When SiGeO4 in Pnc2, #30 is calculated with LDA, the cell volume per atom is 8 Å3/atom.
We ran GGA-PBEsol on CdGeAsSb in Cc, #9 and found that its cell volume per atom is 28 Å3/atom.
We ran PET-OMAD-S+D3(BJ) (machine-learned potential) on Al4Se3S3 in Cm (+1% uniaxial strain along [001]) and found that its cell volume per atom is 20 Å3/atom.
We ran PBE0-1/3 on Ag2ZnPbSe4 in I-4, #82 and found that its cell volume per atom is 27 Å3/atom.
We ran SOGGA on NbPtGe in P63mc, #186 and found that its cell volume per atom is 16 Å3/atom.
We ran GGA-PBEsol on AuGe in P63/mmc, #194 and found that its cell volume per atom is 19 Å3/atom.
In experiments on unstrained TiAu (Pm-3m), the volume is 17.23 Å³/atom (diffraction). We ran PET-OMat-S (machine-learned potential) on B19 TiAu (biaxially strained by +1% in the (001) plane) and found that its cell volume per atom is 17 Å3/atom.
We ran GGA-PBEsol on GaAl2P3 in I-4m2, #119 (under 2 GPa) and found that its cell volume per atom is 20 Å3/atom.
We ran r²SCAN+rVV10 on MgIr2Ga in P4/mmm, #123 (biaxially strained by -1.5% in the (100) plane) and found that its cell volume per atom is 14 Å3/atom.
In experiments on GeTe (Fm-3m) at ambient pressure, the volume is 27.27 Å³/atom (diffraction). We ran HSE on α-GeTe in R3m, #160 (under 0.5 GPa) and found that its cell volume per atom is 27 Å3/atom.
We ran MACE-MPA-0 (machine-learned potential) on Al2In2PAsSb2 in Cm, #8 (-0.5% uniaxial strain parallel to [100]) and found that its cell volume per atom is 28 Å3/atom.
When Mg2CdHg4S7 in R3m, #160 (biaxially strained by +1.5% in the (0001) plane) is calculated with GGA-PBEsol, the cell volume per atom is 25 Å3/atom.
We ran HISS on ZnTiO3 in P-1, #2 and found that its cell volume per atom is 14 Å3/atom.
When AgCuIn2Te4 in I-4 (at 1 GPa) is calculated with r²SCAN, the cell volume per atom is 31 Å3/atom.
When SnGe3 in P-4m2, #115 is calculated with GGA-PBEsol, the cell volume per atom is 26 Å3/atom.
We ran HSE on Cd2OSe in P3m1, #156 (under 1 GPa) and found that its cell volume per atom is 22 Å3/atom.
Experiment gives CdF2 (Fm-3m) a volume of 13.03 Å³/atom (diffraction). We ran LDA on CdF2 in P3m1, #156 and found that its cell volume per atom is 13 Å3/atom.
Experimentally, Ca3SiO (Pnma) has a volume of 20.98 Å³/atom (diffraction). We ran r²SCAN+D3(BJ) on Ca3SiO in Imma and found that its cell volume per atom is 20 Å3/atom.
We ran r²SCAN on TaVFe4Ga2 in I4/mmm, #139 and found that its cell volume per atom is 12 Å3/atom.
We ran r²SCAN on SnCd3SSe3 in R3m, #160 and found that its cell volume per atom is 23 Å3/atom.
Experiment gives unstrained CdTe (F-43m) a volume of 34.01 Å³/atom (diffraction). We ran PBEsol+D3(BJ) on zinc-blende CdTe in F-43m (+4.5% uniaxial strain along [110]) and found that its cell volume per atom is 33 Å3/atom.
We ran MACE-MPA-0+D3(BJ) (machine-learned potential) on CsRbGeBr4 in I4mm, #107 (biaxially strained by +1% in the (110) plane) and found that its cell volume per atom is 39 Å3/atom.
We ran BLYP on RbCsCaH4 in I4mm, #107 and found that its cell volume per atom is 24 Å3/atom.
Measurements on YC2 (I4/mmm) find a volume of 13.95 Å³/atom (diffraction). We ran GGA-PBEsol on tetragonal YC2 in I4/mmm, #139 and found that its cell volume per atom is 13 Å3/atom.